Calculated properties

| Crystal | Space group | Case | Functional | Result | experiment |
|---|---|---|---|---|---|
| LaCuO$_{3}$ | Imma | - | r2SCAN | theoretical density 7.24 g/cm3; formation energy with respect to competing phases -27 meV/atom; cohesive energy (E$_{coh}$) 5.54 eV per atom | - |
| Hg2RhTaO6 | C2/m | - | HSE06 | theoretical electronic band gap 1.45 eV | - |
| Na$_{3}$WO$_{3}$F$_{3}$ | R3 | - | r2SCAN+rVV10 | theoretical direct gap E$_{g}$^dir 5.22 eV | - |
| Rb3LiSn4 | P21 | - | r2SCAN | theoretical electronic band gap 1.24 eV | - |
| Ru$_{2}$Os$_{3}$IrZn$_{2}$ | P-6m2 | no spin | PBE | theoretical density 16.10 g/cm3; cohesive energy (E$_{coh}$) 6.08 eV per atom; D(E$_{F}$) 0.63 per eV per atom | - |
| L21 Ni$_{2}$TaAl | - | - | PBE | theoretical density 10.07 g/cm3; formation energy with respect to competing phases 11 meV/atom; cohesive energy (E$_{coh}$) 5.73 eV per atom; D(E$_{F}$) 0.56 per eV per atom | - |
| BiPd$_{2}$O$_{4}$ | I4$_{1}$/a | - | a learned potential, at 300 K with vibrations, on a structure that the potential relaxed and DFT didn't | volume at 300 K from a machine-learned potential including vibrational effects 12.23 A^3/atom | - |
| CsAu$_{2}$I$_{3}$ | Cmcm | - | r2SCAN+rVV10 | theoretical density 6.60 g/cm3; formation energy with respect to competing phases 148 meV/atom; cohesive energy (E$_{coh}$) 2.66 eV per atom | - |
| Ni$_{2}$Mn$_{3}$O$_{8}$ | P-1 | - | PBE | cell volume per atom 9.7 A^3/atom | - |
| LaFeIrSi$_{2}$ | I-4m2 | - | r2SCAN | net magnetization 0.00 μB/atom | - |
| Rb2Pb2Se3 | C2/c | - | r2SCAN+rVV10 | net magnetization 0.00 μB/atom | - |
| Li2RhCdSn | R3m | - | r2SCAN+rVV10 | net magnetization 0.00 μB/atom | - |
| VMoC$_{2}$ | P6$_{3}$/mmc | - | r2SCAN | net magnetization 0.25 μB/atom | - |
| Na3AlP2 | Ibam | - | PBE | cell volume per atom 22.9 A^3/atom | volume 22.63 Å³/atom (diffraction) |
| CsBaCuC$_{4}$ | R3m | - | r2SCAN | net magnetization 0.00 μB/atom | - |
| Ta$_{4}$VB$_{5}$ | Cmcm | - | PBE | cell volume per atom 10.9 A^3/atom | - |